Simulation summary

According to DFT (PBEsol), Pb4GaTaO8 in Cmmm, no. 65 has a hole mass (harmonic mean over directions) of 0.440 m_e.
At the DFT (r2SCAN) level, Pb3HgS4 in P-43m, no. 215 shows a volume of 33.3 Å³ per atom.
At the DD-r2SCANH+SOC level, C6H6Se4 in P21 (at 0.5 GPa) shows a computed band gap of 2.18 eV.
At the hybrid DFT (HSE06) level, UGe2 in Cmmm, no. 65 (+3% (100) biaxial strain) shows a computed band gap of 0.00 eV. In the lab, unstrained UGe2 (orthorhombic, Cmmm) shows a band gap of 0 eV (a metal, no gap).
At the BLYP level, 4H-Ge (+4.5% [0001]/[11-20] shear strain) (remark: without LO-TO splitting) shows a highest zone-center phonon of 256 cm⁻¹. Experimentally, unstrained Ge (diamond, Fd-3m) has a highest zone-centre phonon of 300.6 cm⁻¹ (Raman).
At the HSE06+D3 level, Si2HCl5 in P21/c (+2.4% uniaxial strain along [001]) shows a lattice constant a of 7.403 Å, a lattice constant b of 12.68 Å, a lattice constant c of 10.40 Å, a density of 1.681 g/cm³, a mean distance to the nearest neighbour of 1.894 Å and a shortest distance from Cl to its first shell of neighbours of 2.031 Å.
According to optB88-vdW, CaLaPd2As2 in P-3m1, no. 164 has a volume of 22.2 Å³ per atom.
According to DFT-LDA, As in P42/mnm has a volume of 19.4 Å³ per atom. When As (R-3m) is measured, the volume is 21.30 Å³/atom (4 K, diffraction).
According to DFT (PBEsol), ReRh5Ni2 in I4/mmm, no. 139 (P = 4 GPa) has a lattice constant a of 3.769 Å, a lattice constant c of 14.34 Å, a density of 13.34 g/cm³, a mean distance to the nearest neighbour of 2.567 Å, a shortest distance from Re to its first shell of neighbours of 2.632 Å and a longest distance from Re to its first shell of neighbours of 2.665 Å.
According to B1WC, Rb3PoF in Pm-3m has a volume of 33.9 Å³ per atom.
At the BEEF-vdW level, Ti3MoCu3 in R3m, no. 160 shows a density of states within about 0.2 eV of the Fermi level of 0.953 states/eV per atom.
At the DFT (r2SCAN) level, Pt3CuSi6 in R-3m, no. 166 shows a density of 8.615 g/cm³, a mean distance to the nearest neighbour of 2.463 Å, a lattice constant a of 3.940 Å, a lattice constant c of 35.15 Å and a mean distance from the Cu site to its 8 nearest neighbours of 2.590 Å.
According to MACE-MPA-0 (machine-learned potential), Pd3InSn2 in P6/mmm, no. 191 has an elastic constant C44 of 28.79 GPa, a Poisson's ratio (Hill average) of 0.321, a longitudinal speed of sound in a polycrystal of 3.931 km/s, a transverse speed of sound in a polycrystal of 2.017 km/s and an elastic Debye temperature of 243.1 K.
According to PET-OMat-S (machine-learned potential), Pd6SbTe2 in I4mm has a volume of 19.6 Å³ per atom.
At the MACE-MPA-0 (machine-learned potential) level, Pt2AuAl in P4/mmm, no. 123 shows a bulk modulus of 177 GPa.
At the r2SCAN+rVV10+SOC level, ordered Mg0.25Hg0.5Zn0.25Te in P-4m2, no. 115 shows a hole mass (harmonic mean over directions) of 0.117 m_e.
At the hybrid DFT (HSE06) level, Al2TeO6 in P-31m (-3% biaxial strain in the (11-20) plane) shows a volume of 8.8 Å³ per atom.
At the PBE0 level, AgCd2AlTe4 in I-42m, no. 121 shows a volume of 33.0 Å³ per atom.
According to DFT (r2SCAN), Fe3Al2 in Fdd2, no. 43 (-2.4% (010) biaxial strain) (remark: doubtful: the average over energy may be far from the value at the Fermi level itself, and can even change the other way) has a density of states within about 0.2 eV of the Fermi level of 0.528 states/eV per atom.
According to DFT (PBEsol), α-AgSbS2 in C2/c, no. 15 (-1.2% (100) biaxial strain) has a volume of 21.9 Å³ per atom. In the lab, unstrained AgSbS2 (C2/c) shows a volume of 23.17 Å³/atom (diffraction).
According to MACE-MPA-0 (machine-learned potential), Zr6RuO in P-1 has a volume of 19.2 Å³ per atom.
At the DFT (r2SCAN) level, WPt4Ni3 in I4/mmm, no. 139 shows a formation energy of -0.16 eV per atom.
According to GFN1-xTB (tight binding), ordered In0.6Al0.4P0.6As0.4 in R3m, no. 160 (-2.4% (0001) biaxial strain) has an energy relative to the unstrained cell of 10.19 meV/atom and a mean in-plane stress, positive in tension of -2.822 GPa.
According to PET-MAD-S 1.6 (machine-learned potential), Y3PdIn5 in P-62m (-0.75% uniaxial strain along [1-100]) has a volume of 24.1 Å³ per atom.
According to PET-OMat-S (machine-learned potential), Ti3RuRh2 in P4/mmm, no. 123 has a lowest optical phonon at the zone centre (negative if imaginary) of 91.40 cm⁻¹.
At the DFT (PBEsol) level, CoNi2Cd in P4/mmm, no. 123 shows a computed band gap of 0.00 eV.
At the DFT (r2SCAN) level, MnFe8Pt2Pd in Amm2, no. 38 (+4.5% [001]/[010] shear strain) (remark: not the ground state) shows a spin polarisation near the Fermi level of -58.66 %, a largest spin moment on one atom of 3.857 μB, an energy relative to the unstrained cell of -7.063 meV/atom and a shear stress of 0.771 GPa.
At the GW (G0W0@r2SCAN) level, LaScAl2O6 in P-3m1 (+1% uniaxial strain along [11-20]) shows an onset of strong absorption (10 per μm) of 5.901 eV, a reflectance at 589 nm of 9.628 %, a refractive index at 589 nm of 1.900, an extinction coefficient at 589 nm of 0.000, a refractive index at 193 nm of 2.497 and an extinction coefficient at 193 nm of 0.205.
According to DFT (PBEsol), Al4As3Sb in P-4m2 has a volume of 24.4 Å³ per atom.
At the r2SCAN+D3(BJ)-ATM level, C6H6N2O2 in Pna2_1, no. 33 (P = 2 GPa) shows an electron effective mass of 2.62 electron masses.
At the DFT (r2SCAN) level, Ge2Sn3ZnO6 in P4mm (at 0.5 GPa) shows an electron effective mass of 0.38 electron masses.
At the DFT (r2SCAN) level, ordered Cd0.5Zn0.5PbO2 in Imm2, no. 44 (P = 2.5 GPa) (remark: doubtful) shows a hole mass (harmonic mean over directions) of 1.226 m_e.